DFT results

According to r²SCAN, HT-TiPtGe in Pnma, no. 62 (under biaxial strain of -2.25% in the (001) plane) has an a of 6.264 Å, a unit cell dimension b of 3.794 Å, a cell parameter along the c axis of 7.670 Å, a ρ of 11.50 g/cm^3, an average nearest-neighbor distance of 2.507 Å and a smallest first-neighbour distance of platinum of 2.449 Å. As measured, TiPtGe (Pnma) has a = 6.381, b = 3.891, c = 7.503 Å (on the paper's own axes).
According to GGA-PBEsol, Ta4TiCrFe2 in P4/mmm, no. 123 has a ρ of 13.26 g/cm^3, an average nearest-neighbor distance of 2.646 Å, an a of 3.047 Å, a cell parameter along the c axis of 12.61 Å and a mean distance d_avg of the 14 nearest atoms from the Cr site of 2.806 Å.
According to evGW0@r²SCAN, TlVF8 in Amm2, no. 38 (+1% strain applied along the [001] axis) has a calculated Eg of 4.61 eV.
According to EV93, D019 MoIr3 (under biaxial strain of -1% in the (0001) plane) (remark: doubtful: the average over energy may be far from the value at the Fermi level itself, and can even change the other way) has a N(E) within ~0.2 eV of EF of 0.596 states/eV per atom.